## Al2SeS (space group P-6m2)
LDA results
hole mass (harmonic mean over directions): 0.473 m_e

## MgO (magnesia) (space group P4₂/mnm)
PET-OMat-S (machine-learned potential) results
elastic constant C44: 48.47 GPa
Poisson's ratio (Hill average): 0.332
measured: MgO (Fm-3m): Poisson's ratio 0.18 (295 K, Voigt-Reuss-Hill average of measured elastic constants)